Computed values

Within r2SCAN, NaTl2FeF6 (#225) is found to have a magnetic moment of 0.5 μB/atom. Within WC, antiperovskite Co3SnC (#221) (-1.2% biaxial strain in the (001) plane) is found to have a magnetic moment of 0.3 μB/atom. Within PBEsol, ZrVN2 (#123) (on the lattice of ZrTiN2) is found to have a magnetic moment of 0.3 μB/atom. Within HSEsol, LuScFe4O8 (#12) (remark: not the ground state) is found to have a magnetic moment of 1.3 μB/atom. Within PBE+D3(BJ), VAsCl (#38) (-2.4% uniaxial strain along [001]) is found to have a magnetic moment of 0.0 μB/atom. Li2VF6 (#136) was studied in PBE+U, where its magnetic moment equals 0.1 μB/atom. MnRuCo2Pb2 (P-3m1) (-0.75% uniaxial strain along [1-100]) was studied in PBEsol, where its magnetic moment equals 0.9 μB/atom. Fe3HgC (#221) was studied in LAK, where its magnetic moment equals 1.7 μB/atom. CrFeRh2 (I4/mmm) was studied in r2SCAN, where its magnetic moment equals 1.3 μB/atom. Within WC, AgFeO2 (#166) (+3% uniaxial strain along [1-100]) is found to have a magnetic moment of 0.3 μB/atom. CoPtPdNi (#99) was studied in WC, where its magnetic moment equals 0.8 μB/atom. TiIrBr6 (#15) was studied in PBE+rVV10L, where its magnetic moment equals 0.1 μB/atom. MnHg2TeO6 (P-1) was studied in PBE+U, where its magnetic moment equals 0.0 μB/atom. BaTi3O6 (#123) (at 6 GPa) was studied in PBEsol, where its magnetic moment equals 0.2 μB/atom. Within WC+SOC, α-Fe is found to have a magnetic moment of 2.2 μB/atom. In the lab, it shows a saturation moment per atom of 2.2 μB (bcc). Within r2SCAN, spinel CuV2S4 (-3% biaxial strain in the (110) plane, other dimensions held) is found to have a magnetic moment of 0.4 μB/atom.